Computed values

Crystal; Space group; System; Method; Remark; Result; measured
molybdenum monoarsenide (MoAs); P63/mmc; -; HSE06; without LO-TO splitting; highest optical phonon frequency at Γ 328 cm^-1; -
Hf3Rh; Fm-3m; -; PBEsol; doubtful: two programs disagree under PBEsol; bulk resistivity at room temperature 36 micro-ohm cm; -
Ga2AlP2As; Cm; -; r2SCAN; -; V/N 21 Å³ per atom; -
SnTiSe2Te2; P3m1; -; rVV10; -; "DOS within ~0.2 eV of EF 0.453 states/eV per atom; G_Hill 10.45 GPa; VRH Young's modulus 28.23 GPa; elastic modulus C11 70.05 GPa; elastic modulus C12 29.19 GPa; elastic modulus C13 18.33 GPa"; -
CaRu3SnGe; P-6m2; -; PBEsol; -; computed band-gap energy 0.0 eV; -
FeGa; Cmcm; -; MACE-MPA-0 (machine-learned potential); "not the ground state; doubtful: it relaxed to a cell whose proportions differ from the given one's by over 8%; without LO-TO splitting"; highest optical phonon frequency at Γ 261 cm^-1; -
GaAl5P5As; Cm; -; HSE06; -; computed direct gap Eg,dir 2.526 eV; -
Ta3AlC2 MAX phase; -; at 8 GPa; TM; -; V/N 13 Å³ per atom; Ta3AlC2 (P63/mmc) at ambient pressure: volume 13.32 Å³/atom (293 K, diffraction)
Au10ZnAg; C2/m; -; HSE06; -; V/N 17 Å³ per atom; -
Al6C3Te2S; C2; -; PET-OMat-S (machine-learned potential); -; bulk modulus K 91 GPa; -
BiTeF; P63mc; -; HSE06; -; computed direct gap Eg,dir 1.980 eV; -
Hf3SnSe6Te2; P2/m; -; vdW-DF-C09; -; V/N 27 Å³ per atom; -
Na2CdCl2Br2; I4/mmm; -; SOGGA; without LO-TO splitting; highest optical phonon frequency at Γ 276 cm^-1; -
La4Ga2Al4SnGe; Imm2; -; HSE06; doubtful: the cell and its end members may not have kept one structure; mixing enthalpy with respect to P-6m2 La2GaAl2Ge and P-6m2 La2GaAl2Sn -0.757 meV atom⁻¹; -
Mg4HgZnO6; P-3m1; -; PBEsol; -; V/N 10 Å³ per atom; -
CrB-type yttrium monosilicide; Cmcm; -0.8% uniaxial strain along [100]; r2SCAN; -; "DOS within ~0.2 eV of EF 0.486 states/eV per atom; Fermi-surface average of vF 4.705 10⁵ m/s; strain energy Es 0.675 meV atom⁻¹; stress along the uniaxial loading direction (positive for tension) -1.192 GPa"; -